DFT results

With r2SCAN, we obtain for wurtzite silver iodide a volume of 36 Å^3/atom. Measurements on it find a volume of 34.03 Å³/atom (diffraction).

With r2SCAN, we obtain for Ga₃Zr₈Si₅Te₈ (space group No. 115) a volume of 27 Å^3/atom.